First-principles data

Sn2Si3CGe4 in R3m
functional: DFT (PBEsol)
energy of formation: 0.3 eV per atom

Ga2SiO5 in #62
functional: SevenNet-0 (machine-learned potential)
remark: without LO-TO splitting
top optical phonon: 1087 cm⁻¹

Ga4SbP3 in P-43m
functional: DFT (PBE)
theoretical smallest direct gap: 0.343 eV

TiGeO4 in #65
functional: DFT (PBE)
volume: 10 Å³ per atom

Cd2SrIrO6 in Fm-3m
functional: MACE-MPA-0 (machine-learned potential)
remark: without LO-TO splitting
top optical phonon: 767 cm⁻¹

HfTi3S4O4 in #65
functional: DFT (PBE)
energy of formation: -2.1 eV per atom

WMoO4 in #164
functional: PET-MAD-S 1.6+D3(BJ) (machine-learned potential)
bulk modulus: 90 GPa

YAsSe2Te2 in #187, in the unit cell of YTaSe2Te2
functional: PBE+D3(BJ)
density of states within about 0.2 eV of the Fermi level: 0.827 states/eV per atom

CSiO4 in #44, under 7.5 GPa pressure
functional: HSE06 hybrid DFT
theoretical smallest direct gap: 7.393 eV

Ti2ZrS6 in #164
functional: r2SCAN+D3(BJ)
volume: 20 Å³ per atom

SrMgCoF6 in #163
functional: PBE+U
lattice constant a: 5.360 Å
lattice constant c: 10.46 Å

1T-PtSe2 in P-3m1
functional: rev-vdW-DF2
volume: 21 Å³ per atom
experiment: volume 20.18 Å³/atom (diffraction)

In2TeS in #69, +0.5% isotropic strain within the (001) plane
functional: MACE-MPA-0 (machine-learned potential)
volume: 31 Å³ per atom

MgAl in #10, +1% uniaxial strain parallel to [001]
functional: SevenNet-0 (machine-learned potential)
volume: 20 Å³ per atom

HfSnCl8 in #3, -4.5% uniaxial strain parallel to [100]
functional: PET-MAD-S 1.6+D3(BJ) (machine-learned potential)
volume: 27 Å³ per atom

BeMg2O3 in Imm2
functional: MACE-MPA-0 (machine-learned potential)
volume: 10 Å³ per atom

Cs4HFCl2 in #65
functional: WC
remark: doubtful
mean electron mass: 0.83 electron masses

Mg3BiH3 in Pm-3m
functional: PET-MAD-S 1.6 (machine-learned potential)
longitudinal speed of sound in a polycrystal: 4.723 km/s
transverse speed of sound in a polycrystal: 2.641 km/s
elastic Debye temperature: 313.7 K

NbSSe, two-dimensional crystal, in-plane ε_xx = ε_yy = +1%
functional: DFT (PBEsol)
remark: doubtful
work function: 5.9 eV

Sn3GeSi2N8 in Imm2, +3.38% shear strain between [001] and [010]
functional: DFT (PBEsol)
hole mass (harmonic mean over directions): 0.832 m_e
energy relative to the unstrained cell: 6.845 meV/atom
shear stress: 5.885 GPa

NaY2FeO6 in #148, +1.5% uniaxial strain parallel to [0001]
functional: DFT (PBEsol)
net moment: 0.3 μB per atom

strontium hafnium sulfide (SrHfS3) in #99
functional: HSE06@PBE
theoretical band gap: 1.6 eV

YGaN2 in #166
functional: MACE-MPA-0 (machine-learned potential)
remark: without LO-TO splitting
top optical phonon: 541 cm⁻¹

WMoSe2Te2, two-dimensional crystal
functional: r2SCAN meta-GGA
remark: doubtful
ionization potential: 4.8 eV